Compound	Symmetry	System	Functional	Remark	Result	expt.
Cd$_3$Cu$_3$P$_4$	P$\bar{4}$2m	at 2 GPa	DFT-PBE	doubtful	density of states within about 0.2 eV of the Fermi energy 0.506 states/eV per atom	-
InBAs$_2$	P$\bar{4}$m2	+1.5% biaxial strain in the (001) plane	PBEsol+D3(BJ)	-	density of states within about 0.2 eV of the Fermi energy 0.038 states/eV per atom; strain energy per atom 3.366 meV atom⁻¹; average in-plane normal stress (+ tensile, − compressive) 1.959 GPa	-
HfGeO4	P-421m	+2.4% biaxial strain in the (001) plane	WC	-	directionally averaged hole effective mass (harmonic mean) 2.026 m_0	-
Hg$_3$In$_2$S$_6$	P3m1	+2% uniaxial strain along [11-20]	rev-vdW-DF2	-	strain energy per atom 0.818 meV atom⁻¹; uniaxial tensile stress (negative in compression) 0.529 GPa	-
ordered Ga$_{0.5}$Al$_{0.5}$N	P3m1	-	DFT-HSE06	-	calculated electronic band gap 3.72 eV	-
LuAgS2	I41/amd	+1.6% biaxial strain in the (100) plane, other dimensions held	PET-OMat-S (machine-learned potential)	-	lowest Γ-point phonon frequency excluding acoustic modes (imaginary reported as negative) 11.69 cm⁻¹	-
wurtzite GaAs	-	-	DFT (LDA)	-	polycrystalline longitudinal elastic wave velocity v$_l$ 4.977 km s⁻¹; transverse acoustic velocity v$_T$ in polycrystalline form 2.883 km s⁻¹; Θ$_D$ (elastic) 339.6 K	GaAs (F-43m): longitudinal speed of sound = 5.2 km/s (293 K), transverse speed of sound = 3.35 km/s (300 K); GaAs (cubic, F-43m): Debye temperature = 344 K
Mg4SiGe	R-3m	+0.8% biaxial strain in the (0001) plane	PBE0@PBE	-	calculated smallest direct gap 1.939 eV	-
HfZrS4	I-4m2	-	rev-vdW-DF2	without LO-TO splitting	maximum zone-center phonon frequency (no LO-TO splitting) 327 cm⁻¹	-
NiPO₃	#12	-	rev-vdW-DF2	-	V/N 10.7 Å^3/atom	-
defect chalcopyrite CdGa2Se4	I-4	-3% biaxial strain in the (001) plane	DFT-r2SCAN	-	directionally averaged hole effective mass (harmonic mean) 0.332 m_0; strain energy per atom 7.336 meV atom⁻¹; average in-plane normal stress (+ tensile, − compressive) -1.480 GPa	-
MoOS	P4/nmm	-	DFT (LDA)	-	V/N 13.2 Å^3/atom	-
ScIn2AlN4	Cm	-	SevenNet-l3i5 (machine-learned potential)	-	V/N 14.2 Å^3/atom	-
In2GaAlN4	Cm	-	MACE-MPA-0 (machine-learned potential)	-	V/N 13.3 Å^3/atom	-
FeCr$_2$Te$_4$	Fd$\bar{3}$m	-	DFT-r2SCAN	-	V/N 26.1 Å^3/atom	-
TlGaSSe	-	2D slab	PBE+D4	doubtful	electron affinity χ 5.29 eV	-
Cu$_2$S	Pn$\bar{3}$m	+1.5% biaxial strain in the (001) plane	B3PW91	-	calculated smallest direct gap 2.549 eV	Cu2S (γ): smallest direct gap = 1.83 eV (film, 300 K, transmission and reflection)
LaPb2TaO6	Fm-3m	-	SevenNet-0 (machine-learned potential)	-	ΔH$_f$ -2.22 eV atom⁻¹	-
wurtzite AlSb	P63mc	+2.4% biaxial strain in the (0001) plane, other dimensions held	DFT-PBE	doubtful	⟨ε$_∞$⟩ 12.48; directionally averaged long-wavelength refractive index 3.532	unstrained AlSb (F-43m): refractive index = 3.2 (optical region); unstrained AlSb (zincblende, F-43m): electronic permittivity = 10.24 (from refractive index)
marcasite-type NiSb$_2$	-	-	PET-MAD-S 1.6 (machine-learned potential)	-	V/N 21.2 Å^3/atom	volume = 20.95 Å³/atom (diffraction)
In$_4$Ga$_3$BN$_8$	Pm	-	DFT-PBE	-	a 5.820 Å; cell parameter along the b axis 3.338 Å; unit-cell edge length c 10.73 Å; D$_{calc}$ 6.307 g cm⁻³; avg. NN distance r$_{NN}$ 1.917 Å; β (conventional cell) 91.36 degrees	-
W$_2$B	I4/mcm	-	SCAN	-	density of states within about 0.2 eV of the Fermi energy 0.531 states/eV per atom	-
In$_5$GaN$_6$	P31m	+2% uniaxial strain along [1-100]	DFT (LDA)	-	average Poisson strain -0.630 %	-
ordered Sc$_{0.5}$Al$_{0.5}$N	P$\bar{3}$m1	-	DFT-PBEsol	-	calculated electronic band gap 0.21 eV	-
SrCo2P3	P21/c	-	DFT-PBE	-	ΔH$_f$ -0.54 eV atom⁻¹	-
PdPb4	Ccce	+1% uniaxial strain along [010]	DFT-PBE	-	calculated electronic band gap 0.00 eV	-
Ta$_2$O$_5$	Pmm2	-1% biaxial strain in the (001) plane	PET-OMAD-S+D3(BJ) (machine-learned potential)	-	V/N 12.1 Å^3/atom	unstrained Ta2O5 (Pmmm): volume = 12.73 Å³/atom (diffraction)
ScLaBiFeO$_6$	R3	+1.5% uniaxial strain along [0001], other dimensions held	DFT-r2SCAN	not the ground state	highest spin moment of any atom 3.850 μ_B; strain energy per atom 1.245 meV atom⁻¹; uniaxial tensile stress (negative in compression) 2.049 GPa	-
Cu$_2$O	Pn$\bar{3}$m	+1.5% uniaxial strain along [111]	DFT-HSE06	-	calculated smallest direct gap 2.042 eV	unstrained Cu2O (cuprite, Pn-3m): band gap = 2.2 eV
TaNb$_2$P$_3$	I4/mmm	at 8 GPa	DFT-PBEsol	-	a 3.504 Å; unit-cell edge length c 14.87 Å; D$_{calc}$ 8.357 g cm⁻³; avg. NN distance r$_{NN}$ 2.461 Å; shortest P–neighbor distance in the first coordination shell 2.456 Å; longest P–neighbour distance in the first coordination sphere 2.519 Å	-
14H-SiC	P3m1	+0.75% biaxial strain in the (10-10) plane	EDIP (force field)	-	strain energy per atom 1.769 meV atom⁻¹; average in-plane normal stress (+ tensile, − compressive) 3.615 GPa	-
MgSiN$_2$	P3m1	-	PET-OMat-S+D3(BJ) (machine-learned potential)	-	ΔH$_f$ -1.00 eV atom⁻¹	-